Simulation summary

* ScCo3B2 (space group P6/mmm, no. 191): r2SCAN meta-GGA largest atomic moment 0.54 μB, size of the spin polarisation at Fermi level 4 %
* U7Sn2B10 (space group P-3m1, no. 164): DFT (PBE) largest atomic moment 1.70 μB, magnetisation 0.08 T, size of the spin polarisation at Fermi level 11 %, lead of parallel spins over the best other order 0.0 meV per magnetic atom
* Ni9O10 (space group P-1, no. 2): r²SCAN+U (remark: the magnetic order is undecided) largest atomic moment 1.67 μB, magnetisation 0.00 T, size of the spin polarisation at Fermi level 100 %, lead of parallel spins over the best other order -44 meV per magnetic atom
* Na2FeO3 (space group C2): HSE06 hybrid DFT largest atomic moment 4.02 μB, magnetisation 0.00 T, lead of parallel spins over the best other order -8 meV per magnetic atom
* Fe4OsRh3 (space group Im-3m, no. 229): r2SCAN meta-GGA (remark: the magnetic order is undecided) largest atomic moment 3.44 μB, magnetisation 1.95 T, size of the spin polarisation at Fermi level 53 %, lead of parallel spins over the best other order 3.9 meV per magnetic atom
* Mn4NCl5 (space group C2/m, no. 12): r²SCAN+U+rVV10 largest atomic moment 4.12 μB, magnetisation 0.00 T, lead of parallel spins over the best other order -125.8 meV per magnetic atom
* CsMn4F12 (space group R3): DFT (PBE) largest atomic moment 3.85 μB, magnetisation 0.66 T, lead of parallel spins over the best other order 8.1 meV per magnetic atom
* LaMnO3 (space group C2/c, no. 15): r²SCAN+U+rVV10 largest atomic moment 3.45 μB, magnetisation 0.78 T, size of the spin polarisation at Fermi level 100 %, lead of parallel spins over the best other order 95 meV per magnetic atom [measured: LaMnO3 (orthorhombic perovskite, Pnma): ordered moment = 3.87 μB (powder, for Mn, earlier experiment)]
* grattarolaite (Fe3O3(PO4)) (space group R3m, no. 160): r²SCAN+U largest atomic moment 3.85 μB, magnetisation 0.00 T, lead of parallel spins over the best other order -171 meV per magnetic atom [measured: ordered moment = 4.3 μB (rhombohedral, non-centrosymmetric, powder, for Fe)]
* NaVMoCl6 (space group R3, no. 146): r²SCAN+U (remark: the magnetic order is undecided) largest atomic moment 2.50 μB, magnetisation 0.00 T, lead of parallel spins over the best other order -0.4 meV per magnetic atom
* Sr2FeSbO6 (space group C2/m, no. 12): r2SCAN meta-GGA largest atomic moment 3.91 μB, magnetisation 0.00 T, lead of parallel spins over the best other order -60 meV per magnetic atom
* CsCr2Cl6 (space group Cm, no. 8): r²SCAN+U largest atomic moment 3.42 μB, magnetisation 0.00 T, lead of parallel spins over the best other order -35 meV per magnetic atom
* LiFe2SbO6 (space group Fdd2): r²SCAN+U largest atomic moment 3.98 μB, magnetisation 0.00 T, lead of parallel spins over the best other order -15 meV per magnetic atom
* HfMnP (space group P-62m, no. 189): DFT (PBEsol) largest atomic moment 1.03 μB, magnetisation 0.06 T, size of the spin polarisation at Fermi level 0.0 %, lead of parallel spins over the best other order -31 meV per magnetic atom [measured: HfMnP (orthorhombic TiNiSi-type, Pnma): saturation moment per atom = 0.6667 μB (2 K, magnetometry)]
* CeLuIr4Si4 (space group P4/mmm): DFT (PBE) largest atomic moment 0.48 μB, magnetisation 0.00 T, size of the spin polarisation at Fermi level 0.0 %, lead of parallel spins over the best other order -1 meV per magnetic atom
* KFeO3 (space group R-3, no. 148): r2SCAN meta-GGA largest atomic moment 2.34 μB, magnetisation 0.00 T, lead of parallel spins over the best other order -137.2 meV per magnetic atom
* TiMnAs (space group P-62m): DFT (PBE) largest atomic moment 1.72 μB, magnetisation 0.09 T, size of the spin polarisation at Fermi level 22 %, lead of parallel spins over the best other order -65 meV per magnetic atom
* Li13Cr5O18 (space group P-1, no. 2): r²SCAN+U+rVV10 largest atomic moment 1.63 μB, magnetisation 0.28 T, lead of parallel spins over the best other order 2 meV per magnetic atom
* Mn(CN)2 (space group P-43m): r²SCAN+rVV10 largest atomic moment 3.86 μB, magnetisation 0.00 T, lead of parallel spins over the best other order -97 meV per magnetic atom
* CeUNi2Al (space group Cmmm): r2SCAN meta-GGA (remark: the magnetic order is undecided) largest atomic moment 1.89 μB, magnetisation 0.29 T, size of the spin polarisation at Fermi level 2 %, lead of parallel spins over the best other order 0.4 meV per magnetic atom
* SrCuPt2O6 (space group Cmmm): r2SCAN meta-GGA largest atomic moment 0.56 μB, magnetisation 0.00 T, lead of parallel spins over the best other order -8 meV per magnetic atom
* LiCuMnS2 (space group P2/m, no. 10): DFT (PBE) largest atomic moment 3.58 μB, magnetisation 0.00 T, lead of parallel spins over the best other order -371 meV per magnetic atom
* ScWO4 (space group Cm, no. 8): r²SCAN+U (remark: the magnetic order is undecided) largest atomic moment 0.47 μB, magnetisation 0.17 T, lead of parallel spins over the best other order 0.8 meV per magnetic atom
* HgCoGeS4 (space group I-42m): r2SCAN meta-GGA largest atomic moment 2.27 μB, magnetisation 0.00 T, lead of parallel spins over the best other order -108.6 meV per magnetic atom
* TiWCl6 (space group C2): r²SCAN+U largest atomic moment 1.91 μB, magnetisation 0.00 T
* V2O3F (space group Imma): r²SCAN+U+rVV10 largest atomic moment 1.46 μB, magnetisation 0.56 T, lead of parallel spins over the best other order 20.4 meV per magnetic atom
* CoFeO(PO4) (space group C2/c, no. 15): r2SCAN meta-GGA largest atomic moment 3.82 μB, magnetisation 0.00 T, lead of parallel spins over the best other order -99 meV per magnetic atom
* Cs3Mo2Cl9 (space group P-3m1): r²SCAN+U+rVV10 largest atomic moment 2.07 μB, magnetisation 0.00 T, lead of parallel spins over the best other order -28 meV per magnetic atom
* LuU4O4S5 (space group I4/mmm, no. 139): r2SCAN meta-GGA (remark: the magnetic order is undecided) largest atomic moment 1.87 μB, magnetisation 0.41 T, size of the spin polarisation at Fermi level 92 %, lead of parallel spins over the best other order 0.0 meV per magnetic atom
* Ni5MnO6 (space group P-3m1): r²SCAN+U largest atomic moment 4.18 μB, magnetisation 0.00 T, lead of parallel spins over the best other order -106 meV per magnetic atom
* Na5Rh2RuO8 (space group C2/m, no. 12): r2SCAN meta-GGA (remark: the magnetic order is undecided) largest atomic moment 1.18 μB, magnetisation 0.09 T, size of the spin polarisation at Fermi level 22 %, lead of parallel spins over the best other order 0.0 meV per magnetic atom
* KGdCuI5 (space group C2/c, no. 15): r²SCAN+rVV10 largest atomic moment 7.00 μB, magnetisation 0.26 T, lead of parallel spins over the best other order 0.0 meV per magnetic atom